Computed values

compound & space group & system & theory & remark & result & experiment \\
\hline
NiGeF4 & C2/c & - & PBE0 & - & largest on-site spin moment 1.790 Bohr magnetons & - \\
AgNiI4 & C2 & - & r2SCAN meta-GGA & - & largest on-site spin moment 1.383 Bohr magnetons & - \\
Ca2OsBiO6 & R-3 & (0001) biaxial strain, ε = -2% & GGA-PBEsol & - & largest on-site spin moment 1.924 Bohr magnetons; energy relative to the unstrained structure 7.237 meV per atom; ⟨σ∥⟩ (tension positive) -5.588 GPa & - \\
La3FeO6 & Cmc2_1 & alternating spin-up and spin-down (001) planes & GGA-PBEsol & - & largest on-site spin moment 3.737 Bohr magnetons; relative energy vs. the run started from ferromagnetic order -0.80 meV per Fe atom & - \\
TaCoGe & Pnma & - & GGA-PBE & - & largest on-site spin moment 0.000 Bohr magnetons & - \\
Fe3GaTl2 & P4/mmm & - & GGA-PBEsol & - & largest on-site spin moment 2.442 Bohr magnetons; local orbital moment on the most magnetic species 0.108 Bohr magnetons; isotropic shear modulus μ (Hill approximation) 27.96 GPa; isotropic Young's modulus in the Voigt–Reuss–Hill (VRH) scheme 76.82 GPa; C11 128.6 GPa; C12 106.1 GPa & - \\
Ni2FeTaO6 & R3 & - & LAK & - & largest on-site spin moment 4.113 Bohr magnetons & - \\
VS2 & Pa-3 & spins up-up-down-down & PBEsol+U+SOC & - & largest on-site spin moment 2.445 Bohr magnetons; magnitude of the largest atomic orbital magnetic moment 0.034 Bohr magnetons; energy relative to the ferromagnetically initialized solution 83.04 meV per V atom & - \\
PbReF6 & R-3 & - & GGA-PBEsol & - & largest on-site spin moment 2.338 Bohr magnetons & - \\
O & P4_2/mnm & pressurized to 1.5 GPa & DFT-LDA & - & largest on-site spin moment 0.625 Bohr magnetons & - \\
SrFeCr2O8 & P-3m1 & -1% uniaxial strain along [11-20] & HSE12s & - & largest on-site spin moment 4.254 Bohr magnetons & - \\
Zn5CrNi2O8 & P4/mmm & - & HSEsol & - & largest on-site spin moment 3.224 Bohr magnetons & - \\
Sr2CoB2O6 & C2/m & (001) biaxial strain, ε = -1.5% & r2SCAN meta-GGA & - & largest on-site spin moment 2.698 Bohr magnetons & - \\
CsTiSe2 & C2/c & - & MGGAC & - & largest on-site spin moment 0.908 Bohr magnetons & - \\
CsNaMnCl4Br2 & I-4m2 & - & revTPSS & - & largest on-site spin moment 2.935 Bohr magnetons & - \\
Fe4Sb5O13 & P-1 & - & r2SCAN meta-GGA & not the ground state & largest on-site spin moment 4.019 Bohr magnetons & - \\
Na2CuBr4 & Cmmm & - & HSEsol & - & largest on-site spin moment 0.595 Bohr magnetons & - \\
HgCr2O4 & I4_1/amd & (100) biaxial strain, ε = -2% & DFT-LDA & - & largest on-site spin moment 2.952 Bohr magnetons & HgCr2O4 (Fd-3m): ordered moment 1.74 μB (for Cr, assuming a single magnetic phase, at a low temperature, by neutron diffraction, on a polycrystal) \\
K2VI5Br & I4mm & - & GGA-PBEsol & - & largest on-site spin moment 1.253 Bohr magnetons & - \\
TbTlS2 & R-3m & - & GGA-PBEsol & - & largest on-site spin moment 5.767 Bohr magnetons & - \\
C8H28F10N4O2Ti2 & P2_1/c & - & PBEsol+SOC & not the ground state; doubtful & largest on-site spin moment 0.000 Bohr magnetons & - \\
weberite-type Gd3NbO7 & C222_1 & applied [010]–[100] shear of +1.5% & r2SCAN meta-GGA & - & largest on-site spin moment 6.750 Bohr magnetons & - \\
Eu6Ir2N6O & R-3 & - & PBE+U & - & largest on-site spin moment 6.680 Bohr magnetons & - \\
Cs2RuF6 & P-3m1 & - & PBEsol+SOC & - & largest on-site spin moment 1.496 Bohr magnetons; magnitude of the largest atomic orbital magnetic moment 0.314 Bohr magnetons & - \\